Computed values

Crystal	Symmetry	Case	Method	Remark	Result	experimental value
BaPtO3	No. 63	-	DFT (PBEsol)	-	bulk elastic modulus 156 GPa	-
NaRhBr6	No. 148	-	SevenNet-l3i5 (machine-learned potential)	-	bulk elastic modulus 12 GPa	-
In4GaAs4Bi	No. 160	-	WC	doubtful: it includes the strain energy of another functional's geometry	enthalpy of formation -0.16 eV atom⁻¹	-
Mo2GaC MAX phase	P63/mmc	-	rSCAN	-	calculated bandgap energy 0.00 eV	band gap = 0 eV (MAX phase, a metal, no gap)
TiSe	No. 62	+0.8% uniaxial strain along [001]	r2SCAN meta-GGA	-	cell volume per atom 17.6 Å³ per atom	unstrained TiSe (Pnma): volume = 17.56 Å³/atom (diffraction)
Ti2Nb2WRu3	No. 99	P4mm order with 33% unlike pairs	r2SCAN+rVV10	-	DOS within ~0.4 eV of E_F 0.542 states/eV per atom	-
γ-MoC	-	+2% uniaxial strain along [1-100]	SCAN	-	cell volume per atom 10.4 Å³ per atom	-
BaSrAu2S2F2	No. 99	-	r2SCAN meta-GGA	-	effective mass of electrons 0.38 m_0	-
C10H10Cl2HgN6O2	No. 2	at 1.5 GPa	r2SCAN+D3(BJ)	without LO-TO splitting	highest optical phonon frequency at Γ 3553 cm-1	-
B3 MgTe	-	-1.5% uniaxial strain along [111]	r2SCAN meta-GGA	-	optical transition energy (median) 5.541 eV; strain energy 1.152 meV atom⁻¹; uniaxial stress (tension positive) -0.738 GPa	-
LT-TiPtGe	-	+1.2% shear strain between [001] and [110]	HSE06 hybrid DFT	-	average distance from each atom to its closest neighbor 2.559 Å; shortest Pt–neighbor distance in the first coordination shell 2.559 Å; maximum first-shell Pt–neighbour separation r_max 2.577 Å	-
Pb2RuBiO6	No. 225	on the lattice of Ba2RuBiO6	r2SCAN meta-GGA	-	largest local spin magnetic moment μ_spin 2.103 μB	-
MnIr2Al	No. 123	-	HSE06 hybrid DFT	-	magnetization M 1.07 μB/atom	-
HfVO4	No. 12	+0.8% biaxial strain in the (001) plane	r2SCAN meta-GGA	doubtful	hole effective mass m_h* harmonically averaged over directions 3.825 m_0	-
Mg2In3MnS8	R-3m	-	HSE06 hybrid DFT	-	magnetization M 0.29 μB/atom	-
Rh2Al3	No. 164	-	DFT (PBEsol)	-	bulk elastic modulus 160 GPa	-